Computed values

compound; space group; case; theory; remark; result; experiment
tetragonal Cd6S3Se2Te; P4/mmm; at 8 GPa; CHGNet 0.3.0 (machine-learned potential); -; volume 21.3 Å³/atom; -
Sc2Sb2Te3; R-3m; -; LDA; -; volume 28.0 Å³/atom; -
trigonal SnSi4C5; P3m1; -; GFN1-xTB (tight binding); -; volume 11.7 Å³/atom; -
In2GaAlN4; P3m1; P3m1 order with 30% unlike pairs; PBEsol; -; calculated band gap 0.52 eV; -
PdCo2NiO4; P2/m; -2.25% biaxial strain in the (100) plane; PBE; -; volume 9.9 Å³/atom; -
SnGeSi2O8; Immm; -1% uniaxial strain along [100]; CHGNet 0.3.0 (machine-learned potential); -; volume 9.5 Å³/atom; -
cubic GaMo4S8; F-43m; -; PBEsol; -; largest spin moment on one atom 0.120 μB; -
trigonal kalsilite (AlKSiO4); -; -; rSCAN; doubtful; hole mass (harmonic mean over directions) 1.892 m_e; -
CoAgZn2; P4/mmm; -0.5% biaxial strain in the (001) plane; WC; -; mean Fermi velocity 4.614 10⁵ m/s; -
trigonal Mg2HgSeTe2; P3m1; -; PBE+D3(BJ); without LO-TO splitting; highest zone-center phonon 304 cm-1; -
ZnSnSSe; -; freestanding sheet, -1% uniaxial strain in its plane, at right angles to a shortest lattice vector; PBEsol; -; "lattice constant a 3.935 Å; lattice constant b 4.546 Å; mean distance to the nearest neighbour 2.403 Å; height between the outermost atoms 2.620 Å; shortest distance from S to its first shell of neighbours 2.280 Å; longest distance from S to its first shell of neighbours 2.280 Å"; -
trigonal Zn2MgO3; P3m1; -; HSE06@PBE; -; calculated band gap 2.95 eV; Zn2MgO3 (alloy, P63mc): band gap 3.99 eV (film, optical transmission)
hexagonal NbTaC2; P-6m2; -; PBE; -; formation energy -0.22 eV/atom; -
tetragonal Al2NiCo; P4/mmm; +2.4% biaxial strain in the (100) plane; PBEsol; -; lowest optical phonon at the zone centre (negative if imaginary) 172.4 cm⁻¹; -
Y3SbTe6; -; sheet; HSE06; doubtful; electron affinity 4.70 eV; -
monoclinic lutetium tantalate; P21; -; LDA (VWN); -; calculated band gap 3.14 eV; -
cubic potassium niobate; Pm-3m; +2.4% uniaxial strain along [111]; PBEsol; without LO-TO splitting; highest zone-center phonon 495 cm-1; unstrained KNbO3 (cubic, Pm-3m): highest zone-centre phonon 826 cm⁻¹ (710 K, LO3 mode, IR reflectance)
trigonal ZnMgSe2; P3m1; +0.8% biaxial strain in the (0001) plane; PBEsol+D3(BJ); -; lowest optical phonon at the zone centre (negative if imaginary) 47.70 cm⁻¹; -
orthorhombic MnVB4; Pmmm; -; r²SCAN; -; calculated band gap 0.00 eV; -
monoclinic Nb2TaC3; Cm; -; PBEsol; -; "density of states within about 0.4 eV of the Fermi level 0.433 states/eV per atom; energy relative to the C2/m order with 44% unlike pairs -0.125 meV/atom"; -
tetragonal NdLaNa2O4; I-4m2; -; MACE-MPA-0 (machine-learned potential); -; lowest optical phonon at the zone centre (negative if imaginary) 76.37 cm⁻¹; -
orthorhombic Sn2CuAg5; Pmm2; -4.5% uniaxial strain along [100]; PBEsol; -; "longest distance from Cu to its first shell of neighbours 3.109 Å; mean transverse strain 2.115 %"; -
triclinic SbTiNbO6; P-1; +1% biaxial strain in the (001) plane, other dimensions held; PBEsol; -; calculated smallest direct gap 2.266 eV; -
W3GaN; Pm-3m; on the lattice of Cr3GaN; PBE; -; density of states within about 0.2 eV of the Fermi level 0.379 states/eV per atom; -
anatase titanium dioxide; I41/amd; -; LDA; -; volume 11.0 Å³/atom; volume 11.36 Å³/atom (diffraction)
monoclinic Ni2Pd2GeSi3; Pm; +1.5% biaxial strain in the (001) plane; PBEsol; -; volume 13.7 Å³/atom; -
monoclinic lithium metathiogermanate; Cc; -; SevenNet-0 (machine-learned potential); without LO-TO splitting; highest zone-center phonon 396 cm-1; -
WTi2VSi4; Pmm2; -0.75% biaxial strain in the (001) plane; PBE; -; volume 14.4 Å³/atom; -
rock-salt TiN; Fm-3m; -; SCAN; -; "density of states within about 0.2 eV of the Fermi level 0.413 states/eV per atom; mean Fermi velocity 7.252 10⁵ m/s"; -
rhombohedral InSc2Y2N5; R3m; -; PBE; -; "lattice constant a 3.349 Å; lattice constant c 40.47 Å; density 5.737 g/cm³; mean distance to the nearest neighbour 2.338 Å; shortest distance from Sc to its first shell of neighbours 2.277 Å; longest distance from Sc to its first shell of neighbours 2.332 Å"; -
cubic PdPtSi; F-43m; on the lattice of PtNiSi; PBE; without LO-TO splitting; highest zone-center phonon 385 cm-1; -
trigonal W4S7Se; P3m1; -1% uniaxial strain along [11-20]; optB88-vdW; -; hole mass (harmonic mean over directions) 0.943 m_e; -